Simulation summary

According to r2SCAN+D3(BJ)-ATM, Ca₁₆SCl₃₁ [R3m] has a calculated largest energy gap near the Fermi level of 5.086 eV and a calculated HOMO-LUMO gap of 0.000 eV.

According to PBE+D3(BJ), a substitutional Si impurity at the Ga site (Si_Ga) (site 7 of 8) in ordered GaSe₀.₆₂₅S₀.₃₇₅ [P3m1] (1/24 substitution) has a calculated largest energy gap near the Fermi level of 0.827 eV and a calculated HOMO-LUMO gap of 0.000 eV.

According to r2SCAN meta-GGA, a neutral Se antisite on the Te site (Se_Te) in a sheet of ordered AlTe₀.₅Se₀.₅ (36-atom simulation cell) has a calculated largest energy gap near the Fermi level of 2.117 eV and a calculated HOMO-LUMO gap of 2.117 eV.

According to DFT (PBEsol), a substitutional Al impurity at the Cd site (Al_Cd) (next to 1 S and 3 Se) in Zn₂Cd₂S₃Se [P3m1] (1/8 substitution) has a calculated largest energy gap near the Fermi level of 1.063 eV and a calculated HOMO-LUMO gap of 0.000 eV.

At the revTPSS level, InAl5Sb6 [P2] shows a calculated largest energy gap near the Fermi level of 1.209 eV and a calculated HOMO-LUMO gap of 1.209 eV.

At the WC level, a neutral F-site vacancy (V_F) (site 1 of 3) in InBF₄ [Pnma] (24-atom simulation cell) shows a calculated largest energy gap near the Fermi level of 1.984 eV and a calculated HOMO-LUMO gap of 0.729 eV.

At the rSCAN level, AlInPAs [R3m] shows a calculated largest energy gap near the Fermi level of 1.737 eV and a calculated HOMO-LUMO gap of 1.737 eV.

According to r2SCAN meta-GGA, SnGeSi₄N₈ [Pm] has a calculated largest energy gap near the Fermi level of 3.067 eV and a calculated HOMO-LUMO gap of 3.067 eV.

According to HSE06@PBE, In3GaS4 [P3m1] has a calculated largest energy gap near the Fermi level of 1.568 eV and a calculated HOMO-LUMO gap of 1.568 eV.

According to HSE06 hybrid DFT, a substitutional S impurity at the Se site (S_Se) (site 8 of 8) in ZnHg₂Cd₅Se₈ [P1] (1/16 substitution) has a calculated largest energy gap near the Fermi level of 1.143 eV and a calculated HOMO-LUMO gap of 1.143 eV.

According to HSE06@PBE, neutral O at an interstitial site (Oᵢ) in BiSb₃Se₆ [Cm] (30-atom simulation cell) has a calculated largest energy gap near the Fermi level of 0.267 eV and a calculated HOMO-LUMO gap of 0.267 eV.

According to HSE06@PBE, Zn₃SSeTe [P3m1] has a calculated largest energy gap near the Fermi level of 1.118 eV and a calculated HOMO-LUMO gap of 1.118 eV.

According to HSE03, CrKP₂S₇ [C2] (remark: doubtful: the step to a band edge, which was taken from another method's bands, may not hold here) has a calculated largest energy gap near the Fermi level of 2.479 eV and a calculated HOMO-LUMO gap of 2.479 eV.

According to r2SCAN meta-GGA, a substitutional Sb impurity at the Sn site (Sb_Sn) in SnNaN [P6₃mc] (1/8 substitution) has a calculated largest energy gap near the Fermi level of 1.285 eV and a calculated HOMO-LUMO gap of 0.000 eV.

According to optB88-vdW, Cu₂LiNaSe₂ [P4mm] has a calculated largest energy gap near the Fermi level of 0.444 eV and a calculated HOMO-LUMO gap of 0.444 eV.

At the HSE06 hybrid DFT level, a neutral N-site vacancy (V_N) (site 1 of 4) in ZnMgSi₂N₄ [P2₁] (32-atom simulation cell) shows a calculated largest energy gap near the Fermi level of 1.774 eV, a calculated HOMO-LUMO gap of 1.327 eV, a total spin magnetic moment of the cell of 1 μ_B and a largest local spin magnetic moment μ_spin of 0.069 μ_B.

According to HSEsol, LuYO3 [P3m1] (under +1% of biaxial strain in the (0001) plane) has a calculated largest energy gap near the Fermi level of 5.822 eV and a calculated HOMO-LUMO gap of 5.822 eV.

According to PBE0, CaH₂O₂ [P3̄m1] has a calculated largest energy gap near the Fermi level of 6.891 eV and a calculated HOMO-LUMO gap of 6.891 eV.

At the DFT (PBEsol) level, a neutral Si vacancy (site 3 of 5) in PbSi5C6 [Pm] (24-atom cell) (remark: doubtful: the cell, or its vacuum, may be too small for this result) shows a calculated largest energy gap near the Fermi level of 0.236 eV and a calculated HOMO-LUMO gap of 0.128 eV.

When Ni3TeO6 (R3) is measured, the optical gap is 2.6 eV (roughly, the onset of strong interband transitions, at 4.2 and 300 K, from optical transmittance, on a single crystal). At the r2SCAN meta-GGA level, Nb substituting for Te in Ni3TeO6 [R3] (1 in 4) (remark: not the ground state; doubtful) shows a calculated largest energy gap near the Fermi level of 1.421 eV.

Experimentally, TiO2 (P42/mnm) has a band gap of 3.02 eV (rutile, direct). At the HSE06 hybrid DFT level, rutile TiO₂ shows a calculated largest energy gap near the Fermi level of 3.381 eV and a calculated HOMO-LUMO gap of 3.381 eV.

At the PBE+D3(BJ) level, a substitutional Al impurity at the Zn site (Al_Zn) in ZnSnSe₂ [R3m] (14.3% Al-doped) shows a calculated largest energy gap near the Fermi level of 0.507 eV and a calculated HOMO-LUMO gap of 0.000 eV.

In experiments on undoped BN (hexagonal, P63/mmc), the band gap is 6.5 eV (approximate value). At the HSE06@PBE level, P substituting for N in w-BN [P63mc] (1 in 18) shows a calculated largest energy gap near the Fermi level of 5.456 eV and a calculated HOMO-LUMO gap of 5.456 eV.

Measurements on Mg0.5Zn0.5O (alloy) find a band gap of 4.5 eV (film, metastable solid solution). At the PBE0 level, N substituting for O (next to 3 Mg and 2 Zn) in MgZnO2 [P-6m2] (1 in 16) (remark: doubtful) shows a calculated largest energy gap near the Fermi level of 2.122 eV.

According to PBEsol0, a substitutional Ba impurity at the Na site (Ba_Na) in monoclinic NaOH [P2₁/m] (12.5% Ba-doped) has a calculated largest energy gap near the Fermi level of 3.187 eV and a calculated HOMO-LUMO gap of 0.000 eV.

At the LAK level, a neutral Si antisite on the Ge site (Si_Ge) (next to 4 Ge) in ordered Si₀.₃₇₅Ge₀.₆₂₅ [P4̄3m] (32-atom simulation cell) shows a calculated largest energy gap near the Fermi level of 0.984 eV and a calculated HOMO-LUMO gap of 0.984 eV.

In the lab, Ge0.2Si0.8 (alloy, amorphous) shows an optical gap of 1.62 eV (film, hydrogenated (a-Si1-xGex:H), glow discharge). According to r2SCAN meta-GGA, a substitutional In impurity at the Ge site (In_Ge) in ordered Ge₀.₂Si₀.₈ [Imma] (1/6 substitution) has a calculated largest energy gap near the Fermi level of 0.467 eV and a calculated HOMO-LUMO gap of 0.000 eV.

At the rSCAN level, ScGaAl2O6 [R3] shows a calculated largest energy gap near the Fermi level of 5.192 eV and a calculated HOMO-LUMO gap of 5.192 eV.

At the WC level, a 2D sheet of Sb₂Se₂Te (biaxially strained in-plane by -1.6%) shows a calculated largest energy gap near the Fermi level of 0.796 eV and a calculated HOMO-LUMO gap of 0.796 eV.

Measurements on CuBr (F-43m) find a band gap of 3.0 eV (zincblende, direct, approximate). At the r2SCAN meta-GGA level, γ-CuBr [F4̄3m] shows a calculated largest energy gap near the Fermi level of 0.895 eV and a calculated HOMO-LUMO gap of 0.895 eV.

According to PBE0+D4, Zn₆CdO₇ [C2/m] has a calculated largest energy gap near the Fermi level of 2.723 eV and a calculated HOMO-LUMO gap of 2.723 eV.

Measurements on SnO2 (P42/mnm) find a band gap of 3.6 eV (n-type). At the mBJ level, a substitutional Ge impurity at the Sn site (Ge_Sn) in cassiterite (SnO₂) (1/8 substitution) shows a calculated largest energy gap near the Fermi level of 2.609 eV and a calculated HOMO-LUMO gap of 2.609 eV.